At the PET-OMat-S (machine-learned potential) level, MnFeNi2 in Pmmm (-1% biaxial strain in the (001) plane) (remark: doubtful: it relaxed to a cell whose proportions differ from the given one's by over 8%) shows a volume of 11.6 Å³ per atom. According to PET-OMAD-S (machine-learned potential), YOs4Sb12 in Im-3 has a volume of 23.6 Å³ per atom. According to PBE, L12 Pt3In in Pm-3m has a volume of 16.6 Å³ per atom. In the lab, Pt3In (Pm-3m) shows a volume of 15.86 Å³/atom (diffraction). At the PET-OMat-S (machine-learned potential) level, K3Na3Li6As4 in Cm shows a volume of 27.5 Å³ per atom. At the PBE+D3(BJ) level, WReSe4 in P-6m2 shows a volume of 19.4 Å³ per atom. At the PBEsol level, Y3CdAlS7 in P63 (-0.75% biaxial strain in the (0001) plane) shows a volume of 20.3 Å³ per atom. At the MACE-MPA-0 (machine-learned potential) level, ThFe2 in Fd-3m (pressurized to 3 GPa) shows a volume of 16.4 Å³ per atom. Experimentally, ThFe2 (I4/mmm) at ambient pressure has a volume of 26.69 Å³/atom (diffraction). According to PBE, NiSbP in P2_13 has a volume of 16.9 Å³ per atom. At the PET-OMat-S (machine-learned potential) level, Sc2CH2 in I-4m2 shows a volume of 17.4 Å³ per atom. According to GFN1-xTB (tight binding), GaAl2PAs2 in P3m1 has a volume of 22.2 Å³ per atom. According to PBE, Sc7InN8 in P2/m (-1.2% uniaxial deformation along [001]) has a volume of 11.6 Å³ per atom. According to r2SCAN, NbSi2C2Sn in Imm2 (at 3 GPa) has a volume of 14.5 Å³ per atom. According to LDA, BaAlSiH in P3m1 has a volume of 19.9 Å³ per atom. According to SevenNet-l3i5 (machine-learned potential), CdZn3O4 in Cm ((001) biaxial strain, ε = +2.25%) has a volume of 13.7 Å³ per atom. According to PET-OMat-S (machine-learned potential), Sc2Ga3BN6 in Cm has a volume of 11.4 Å³ per atom. According to PBE+D3(BJ), AsSbSTe2 in R3m (pressurized to 2 GPa) has a volume of 25.4 Å³ per atom. According to PBEsol, CSi7 in Pm has a volume of 17.2 Å³ per atom. According to LDA, Al5InSb6 in P31m has a volume of 29.5 Å³ per atom. According to PBEsol, InB5N6 in Cm has a volume of 7.8 Å³ per atom. At the PBE level, HfZrGe2O8 in C222 shows a volume of 12.7 Å³ per atom. According to TPSS, cadmium(II) selenide in Fm-3m has a volume of 23.4 Å³ per atom. As measured, CdSe (P63mc) has a volume of 28.05 Å³/atom (diffraction). According to PET-OMat-S (machine-learned potential), TiO2(B) in C2/m (at 6 GPa) has a volume of 11.8 Å³ per atom. Measurements on TiO2 (P42/mnm) at ambient pressure find a volume of 10.39 Å³/atom (300 K, diffraction). At the PBE level, TbCrB2 in Imma shows a volume of 13.4 Å³ per atom. According to PBE+D3(BJ), bismuth monoselenide in F-43m has a volume of 37.7 Å³ per atom. Experiment gives BiSe (Fm-3m) a volume of 26.87 Å³/atom (diffraction). At the SevenNet-0+D3(BJ) (machine-learned potential) level, Mg2ZrSiO6 in R3 shows a volume of 10.1 Å³ per atom. According to PBE, Hf2GeTiO8 in P-42m has a volume of 10.5 Å³ per atom. At the PBEsol level, MgZnO2 in R-3m (+0.75% biaxial strain in the (0001) plane) shows a volume of 9.8 Å³ per atom. At the PBEsol level, RuCoAl2 in P4/mmm shows a volume of 12.4 Å³ per atom. According to r2SCAN+D3(BJ), InGaPAs in R3m ((0001) biaxial strain, ε = +1%) has a volume of 24.3 Å³ per atom. According to MACE-MPA-0+D3(BJ) (machine-learned potential), Si3Ge3N8 in Pm has a volume of 11.4 Å³ per atom. According to rVV10, magnesium monoxide in P4/mmm has a volume of 15.9 Å³ per atom. When MgO (Fm-3m) is measured, the volume is 9.35 Å³/atom (300 K, diffraction). At the PBE level, HfZrO4 in P-4m2 (+0.75% biaxial strain in the (001) plane) shows a volume of 11.4 Å³ per atom.